Simulation summary

[r2SCAN] Sc2YS (space group R-3m): formation energy = -1.03 eV/atom
[HSE06] Ga₃NSb₂ (space group P3m1): density of states within about 0.4 eV of the Fermi level = 0.139 states/eV per atom
[MACE-MPA-0 (machine-learned potential)] Pd₆PbSb (space group C2/m), P4/mmm ordered phase: volume = 17.2 Å³/atom
[LDA (VWN)] LiCaH₃ (space group Pm3̄m): electron effective mass = 0.46 m_e
[SevenNet-l3i5 (machine-learned potential)] copper(II) tantalate (CuTa₂O₆) (space group Cmmm): formation energy = -2.24 eV/atom
[CAM-B3LYP] Al₄AsSb₃ (space group I4̄2m): volume = 27.6 Å³/atom
[r2SCAN+rVV10] Mo2VReS8 (space group Imm2), +2.4% biaxial strain in the (010) plane, other dimensions held (remark: doubtful: the gap is so narrow that the bands may be inverted): hole mass (harmonic mean over directions) = 0.748 m_e
[rev-vdW-DF2] strontium bromide (SrBr₂) (space group R3̄m): bulk modulus = 15 GPa
[OFR2] Hf2TlC (space group P63/mmc): formation energy = -0.75 eV/atom
[PBEsol] Rb₂BaZn₂S₄ (space group P1̄), P1̄ configuration, 25% heteroatomic pairs (remark: doubtful: it relaxed to a cell whose proportions differ from the given one's by over 8%): formation energy = -1.19 eV/atom
[PBEsol] NaLa₂TaO₆ (space group P2₁/c): volume = 13.7 Å³/atom
[PET-OMat-S (machine-learned potential)] Pb₂STe (space group Cmmm): volume = 31.1 Å³/atom
[PBEsol+U] Li₃AuI₄ (space group Amm2): calculated band gap = 1.54 eV
[PBEsol] RbPbBi (space group P63mc): calculated band gap = 0.17 eV
[PET-OMat-S (machine-learned potential)] Ti2Fe7 (space group Fmmm): lowest optical phonon at the zone centre (negative if imaginary) = 81.88 cm⁻¹
[MACE-MPA-0 (machine-learned potential)] MgYAu₂ (space group P6₃/mmc): volume = 21.7 Å³/atom
[r2SCAN] RuInF6 (space group R-3m) (remark: not the ground state): bulk modulus = 14 GPa
[HSE06] Si (space group C2/m), +3.6% biaxial strain in the (010) plane, other dimensions held: calculated band gap = 1.21 eV [measured: unstrained Si (diamond cubic, Fd-3m): band gap = 1.1 eV]
[HSE06] CdGa₂S₂Se₂ (space group P1): volume = 24.8 Å³/atom
[PBEsol] MgTi₄Ag₂Zn (space group R3̄m): magnetic moment = 0.25 μB/atom
[r2SCAN] Ti₂RuSi₂ (space group P4/mbm), uniaxial strain ∥ [100]: -0.8%: volume = 14.5 Å³/atom
[r2SCAN] Re3VS4Te4 (space group R3m), on the lattice of Re3SnS4Te4: calculated band gap = 0.00 eV
[AM05] RuPtCuAl (space group F-43m): mean Fermi velocity = 2.399 10⁵ m/s
[PBEsol] V₃Mo₂Cr₄ (space group P3̄m1): volume = 12.7 Å³/atom
[r2SCAN] Pd₂PtGa₂ (space group C2): volume = 15.6 Å³/atom
[DD-RSH-CAM] BaPdSe₂O₆ (space group C2/c): calculated band gap = 5.52 eV [measured: band gap = 2.15 eV (powder, diffuse reflectance absorption edge)]
[HISS] ZrVS₃Se (space group Pm), uniaxial strain ∥ [010]: +1.5% (remark: doubtful: the cells may be in different spin or electronic states, so their differences needn't come from the stated change): magnetic moment = 0.17 μB/atom
[PBEsol] Cu₄I₃Cl (space group P4̄3m): hole mass (harmonic mean over directions) = 0.429 m_e
[HISS] C6H8N8O8 (space group C2/m), at 3 GPa: calculated smallest direct gap = 2.014 eV
[PBEsol] Ca₂Ni₆SnC (space group R3̄m), ε_biax = +2.4% in the (0001) plane, all other strains zero (remark: doubtful: the average over energy may be far from the value at the Fermi level itself, and can even change the other way): density of states within about 0.2 eV of the Fermi level = 0.564 states/eV per atom
[MACE-MPA-0 (machine-learned potential)] Mn3FeCo2 (space group P4/mmm): volume = 11.8 Å³/atom
[PBEsol] SrCaFeSnO6 (space group F-43m): density of states within about 0.2 eV of the Fermi level = 0.459 states/eV per atom, spin polarisation near the Fermi level = -68.76 %, largest spin moment on one atom = 2.620 μB